DFT results

We ran r²SCAN on cesium rubidium tin oxide (CsRbSn₂O₃) in R3̄m, no. 166 (at 6 gigapascals) and found that its volume is 21.3 Å³/atom.
When C1 Ge1 Si1 in Imm2, no. 44 is calculated with PBEsol, the lowest optical phonon at the zone centre (negative if imaginary) is 117.5 cm⁻¹.
When La2PTe in R-3m is calculated with HSE06, the calculated band gap is 0.00 eV.
When hafnium vanadium tungsten oxide (HfV₂WO₁₀) in P4, no. 75 is calculated with r²SCAN (remark: doubtful), the electron effective mass is 1.08 m_e.
We ran SevenNet-l3i5+D3(BJ) (machine-learned potential) on La3 N1 O1 S2 in C2/m, no. 12 and found that its lowest optical phonon at the zone centre (negative if imaginary) is 58.36 cm⁻¹.
When ordered In₀.₅Ga₀.₅As₀.₂₅P₀.₇₅ in R3m, no. 160 (at 0.5 gigapascals) is calculated with PBEsol (remark: without LO-TO splitting), the highest zone-center phonon is 461 cm-1.
When ordered Sr₀.₇₅Ca₀.₂₅O in P4̄3m, no. 215 is calculated with PBEsol, the volume is 20.2 Å³/atom.
We ran PBEsol on B1 Cu1 S2 in I4̄2d, no. 122 (under biaxial strain of +3% in the (110) plane) and found that its calculated smallest direct gap is 1.723 eV. Experimentally, unstrained B1 Cu1 S2 (I-42d) has a band gap of 3.61 eV (powder, UV-Vis diffuse reflectance).
We ran r²SCAN+SOC on ordered Al₀.₅Ga₀.₅ in Cm, no. 8 (remark: doubtful: the cell and its end members may not have kept one structure) and found that its energy of mixing from Ga and Al in the R-3m structure is -41.15 meV/atom.
We ran PBEsol+DMFT on CoNi3Te8 in R-3 and found that its largest lasting moment of a d shell in the paramagnet is 0.157 μB, its largest instantaneous moment of a d shell is 1.361 μB and its mass enhancement of the quasiparticles is 1.301.
We ran PBEsol on Ir7Cd in Fm-3m and found that its shear modulus (Hill average) is 173.8 GPa, its Young's modulus (Hill average) is 444.3 GPa, its elastic constant C11 is 494.9 GPa, its elastic constant C12 is 253.5 GPa, its elastic constant C44 is 221.8 GPa and its Poisson's ratio (Hill average) is 0.278.
When gamma-GaSe in R3m (-1% uniaxial strain along [1-100]) is calculated with SevenNet-l3i5+D3(BJ) (machine-learned potential), the volume is 24.4 Å³/atom. As measured, unstrained GaSe (P63/mmc) has a volume of 24.13 Å³/atom (diffraction).